First-principles data

Compound & Space group & Theory & Remark & Result & expt. \\
\hline
cubic potassium tetracyanozincate (K$_2$Zn(CN)$_4$) & Fd$\bar{3}$m, no. 227 & SCAN & - & K$_0$ 20 GPa & - \\
orthorhombic MgO$_5$Te$_2$ & Pbcn, no. 60 & r²SCANh & of the electrons alone, at long wavelengths & refractive index n 1.99; Δn 0.116 & - \\
monoclinic Cr$_5$Se$_8$Tl & C2/m, no. 12 & RPBE & in its own antiferromagnetic order & net magnetic moment μ 0.00 μB/atom & - \\
orthorhombic lanthanum scandate & Pnma, no. 62 & DFT (PBEsol) & - & cell volume per atom 13.1 Å³ per atom & volume = 13.31 Å³/atom (diffraction) \\